Computed values

1. CrN (I4/mmm), +2% [001] uniaxial strain, lateral dimensions fixed: DFT (PBEsol) mean nearest-neighbour distance 2.039 Å, distance from chromium to the closest atom in its first coordination shell 2.039 Å, maximum first-shell bond length around chromium 2.070 Å
2. ε-InSe, (0001)-plane biaxial strain: -1.5%: PBE+D4 theoretical min. direct gap 0.549 eV [measured: unstrained InSe (P-6m2): band gap 1.31 eV (4 K, near-band-edge photoluminescence peak)]
3. palmierite-type Ba$_{3}$Nb$_{2}$O$_{8}$, +4.5% [1-100] uniaxial strain: DFT (r2SCAN) unit-cell parameter a 6.246 Å, c 21.14 Å, density 5.214 g cm⁻³, mean nearest-neighbour distance 2.029 Å, maximum first-shell bond length around barium 2.808 Å, avg. transverse strain ε$_{T}$ -1.134 % [measured: unstrained Ba3Nb2O8 (R-3m): a = 6.048, c = 21.289 Å (diffraction)]
4. ordered Ta$_{0.5}$Nb$_{0.5}$C (P-6m2), at the lattice parameters of TaNbN$_{2}$: DFT (r2SCAN) DOS near E$_{F}$ (about ±0.2 eV) 0.477 states/eV per atom, ⟨v$_{F}$⟩ 4.683 10⁵ m/s
5. Zr4HfN5 (R-3m): DFT-LDA (remark: doubtful: it includes the strain energy of another functional's geometry) formation energy -2.2 eV per atom
6. CdMg$_{3}$Se$_{6}$Zn$_{2}$ (P3m1): DFT (PBE) (remark: without LO-TO splitting) highest Γ-point phonon frequency 314 cm⁻¹
7. AlCoN$_{2}$Ti$_{4}$ (P-6m2), +3% [0001] uniaxial strain, lateral dimensions fixed: SCAN theoretical bandgap 0.0 eV
8. NiPtSi$_{2}$ (P4mm): DFT (PBEsol) (remark: without LO-TO splitting) highest Γ-point phonon frequency 414 cm⁻¹
9. ordered Ge$_{0.25}$Si$_{0.75}$O$_{2}$ (C2), -0.8% [010] uniaxial strain: MACE-MPA-0 (machine-learned potential) atomic volume 16 A^3/atom
10. Al$_{2}$CuPt (P4mm): DFT (r2SCAN) DOS near E$_{F}$ (about ±0.2 eV) 0.241 states/eV per atom, ⟨v$_{F}$⟩ 8.858 10⁵ m/s
11. In$_{2}$O$_{6}$ScY (R3): mBJ theoretical min. direct gap 4.866 eV
12. Y6GaC2Pb (P4/mmm): DFT (r2SCAN) (remark: doubtful: it includes the strain energy of another functional's geometry) formation energy -0.7 eV per atom
13. MoSeTe (P-3m1), -3.6% biaxial strain in the (0001) plane: optB88-vdW atomic volume 23 A^3/atom
14. FeGeSc (P-62m), (10-10)-plane biaxial strain: -0.5%: DFT (PBE) atomic volume 16 A^3/atom
15. CdO$_{3}$Zn$_{2}$ (I-4m2), (001)-plane biaxial strain: +0.75%: PET-MAD-S 1.6+D3(BJ) (machine-learned potential) atomic volume 13 A^3/atom
16. NiAs-type BiRh: LDA (VWN) DOS near E$_{F}$ (about ±0.2 eV) 0.680 states/eV per atom, ⟨v$_{F}$⟩ 6.198 10⁵ m/s